Computed values

Calculations on B2 RuAl (Pm-3m) with LDA yield a DOS near E_F (about ±0.2 eV) of 0.757 states/eV per atom, a Fermi velocity averaged over the Fermi surface of 5.803 10⁵ m/s, a G_Hill of 119.0 GPa, a polycrystalline Young's modulus (Hill) of 305.0 GPa, a c11 of 357.4 GPa and a c12 of 170.1 GPa. Experiment gives RuAl (Pm-3m) a shear modulus of 106 GPa (polycrystal, experimental column of Table 8) and a Young's modulus of 271 GPa (polycrystal, experimental column of Table 8).

Calculations on hexagonal close-packed zirconium (+1% uniaxial strain along [11-20]) with r²SCAN yield a DOS near E_F (about ±0.2 eV) of 0.852 states/eV per atom, a Fermi velocity averaged over the Fermi surface of 3.752 10⁵ m/s, a strain energy of 0.859 meV/atom and a uniaxial stress (tension positive) of 1.158 GPa.

With MS2, we obtain for In2Ga2N3Sb (Pm, No. 6) a DOS near E_F (about ±0.2 eV) of 0.146 states/eV per atom.

With r2SCAN+rVV10, we obtain for FePtPdNi (P2/m, No. 10) a DOS near E_F (about ±0.2 eV) of 0.810 states/eV per atom, a Fermi velocity averaged over the Fermi surface of 3.521 10⁵ m/s, a near-E_F spin polarization of -62.55 % and a maximum atom-resolved spin moment of 3.305 μB.

With PBE, we obtain for PtPd3SiGe3 (Pm, No. 6) (-1% biaxial strain in the (001) plane) a DOS near E_F (about ±0.2 eV) of 0.270 states/eV per atom, a strain energy of 1.892 meV/atom and a direction-averaged in-plane stress σ_ip (positive for tension) of -1.916 GPa.

With rSCAN, we obtain for SnAl2 (Immm, No. 71) (at 4 GPa) a DOS near E_F (about ±0.2 eV) of 0.407 states/eV per atom and a Fermi velocity averaged over the Fermi surface of 15.25 10⁵ m/s.

With PBE, we obtain for PdCuNiSn (Pmm2, No. 25) a DOS near E_F (about ±0.2 eV) of 0.496 states/eV per atom.

Calculations on yttrium nickel borocarbide (YNi2B2C) (I4/mmm, No. 139) with PBEsol (remark: doubtful) yield a DOS near E_F (about ±0.2 eV) of 0.469 states/eV per atom.

Calculations on Ge7Sn (R3) with GFN1-xTB (tight binding) yield a DOS near E_F (about ±0.2 eV) of 0.343 states/eV per atom.

Calculations on MgSnSeTe (P-6m2, No. 187) (at 1.5 GPa) with r²SCAN yield a DOS near E_F (about ±0.2 eV) of 0.502 states/eV per atom.

Calculations on silicon-II with LDA yield a DOS near E_F (about ±0.2 eV) of 0.351 states/eV per atom and a Fermi velocity averaged over the Fermi surface of 12.81 10⁵ m/s.

Calculations on HfNb4N5 (I4/mmm, No. 139) with r²SCAN yield a DOS near E_F (about ±0.2 eV) of 0.351 states/eV per atom.

Calculations on TiMoAl4 (Amm2, No. 38) with r²SCAN yield a DOS near E_F (about ±0.2 eV) of 0.575 states/eV per atom.

Calculations on B2 MgSc (Pm-3m, No. 221) (+1.6% uniaxial strain along [110], other dimensions held) with PBE yield a DOS near E_F (about ±0.2 eV) of 1.248 states/eV per atom, a Fermi velocity averaged over the Fermi surface of 3.174 10⁵ m/s, a strain energy of 1.783 meV/atom and a uniaxial stress (tension positive) of 1.628 GPa.

Calculations on Ru2FeSi (Fm-3m) with PBEsol yield a DOS near E_F (about ±0.2 eV) of 0.719 states/eV per atom, a Fermi velocity averaged over the Fermi surface of 3.190 10⁵ m/s, a near-E_F spin polarization of 38.97 % and a maximum atom-resolved spin moment of 2.843 μB. Measurements on Ru2FeSi (Fm-3m) find an ordered moment of 3.7 μB (Heusler, L21/B2, for Fe, 4.2 K).

With PBE, we obtain for WHfTe4 (P3m1, No. 156) a DOS near E_F (about ±0.2 eV) of 0.311 states/eV per atom.

With LDA, we obtain for BiVS4 (P2/m, No. 10) (-0.75% uniaxial strain along [010]) (remark: doubtful: the average over energy may be far from the value at the Fermi level itself, and can even change the other way) a DOS near E_F (about ±0.2 eV) of 0.359 states/eV per atom.

Calculations on AgCuCoSn (F-43m, No. 216) with LDA (VWN) yield a DOS near E_F (about ±0.2 eV) of 0.740 states/eV per atom, a Fermi velocity averaged over the Fermi surface of 4.544 10⁵ m/s and a maximum atom-resolved spin moment of 0.000 μB.

With WC, we obtain for δ-tungsten mononitride a DOS near E_F (about ±0.2 eV) of 0.508 states/eV per atom and a Fermi velocity averaged over the Fermi surface of 7.143 10⁵ m/s.

Calculations on MgEu (Pm-3m, No. 221) (-3% uniaxial strain along [001], other dimensions held) with PBE (remark: doubtful) yield a DOS near E_F (about ±0.2 eV) of 1.615 states/eV per atom and a near-E_F spin polarization of 56.58 %.

With SCAN, we obtain for Sr2RuSnO6 (P4/mmm, No. 123) (remark: not the ground state) a DOS near E_F (about ±0.2 eV) of 0.195 states/eV per atom, a near-E_F spin polarization of -93.63 % and a maximum atom-resolved spin moment of 1.413 μB.

With PBEsol, we obtain for BaIrAgIn2 (I4mm) (-1% uniaxial strain along [110]) a DOS near E_F (about ±0.2 eV) of 0.574 states/eV per atom, a strain energy of 0.370 meV/atom and a uniaxial stress (tension positive) of -0.405 GPa.

With LDA, we obtain for CsMoF3 (Pm-3m) a DOS near E_F (about ±0.2 eV) of 0.510 states/eV per atom, a near-E_F spin polarization of -55.57 % and a maximum atom-resolved spin moment of 1.561 μB.

With r²SCAN, we obtain for Pb3ZnTaP4 (P-43m) (at 8 GPa) a DOS near E_F (about ±0.2 eV) of 0.459 states/eV per atom.

With MS2, we obtain for BiSbSe3 (Immm, No. 71) a DOS near E_F (about ±0.2 eV) of 0.445 states/eV per atom.

Calculations on C15 ScAl2 (Fd-3m, No. 227) with PBEsol yield a DOS near E_F (about ±0.2 eV) of 0.606 states/eV per atom and a melting temperature of 1634 K. In the lab, it shows a melting point of 1693 K.

Calculations on WRu (P4/mmm) with MS2 yield a DOS near E_F (about ±0.2 eV) of 0.976 states/eV per atom and a Fermi velocity averaged over the Fermi surface of 6.005 10⁵ m/s.

With PW91, we obtain for half-Heusler MgCuBi (F-43m) (+0.75% biaxial strain in the (110) plane) a DOS near E_F (about ±0.2 eV) of 0.195 states/eV per atom and a Fermi velocity averaged over the Fermi surface of 7.592 10⁵ m/s.

Calculations on AuAgSn8 (C222, No. 21) with LDA yield a DOS near E_F (about ±0.2 eV) of 0.463 states/eV per atom.

Calculations on SnSi4C3Ge2 (R3m, No. 160) (at 3 GPa) with GFN1-xTB (tight binding) yield a DOS near E_F (about ±0.2 eV) of 0.130 states/eV per atom.

With PBE, we obtain for Cr3AlB4 (Pmmm, No. 47) a DOS near E_F (about ±0.2 eV) of 0.474 states/eV per atom.

Calculations on a sheet of MoReSe4 (on the lattice of MoReS4) with r²SCAN yield a DOS near E_F (about ±0.2 eV) of 0.368 states/eV per atom.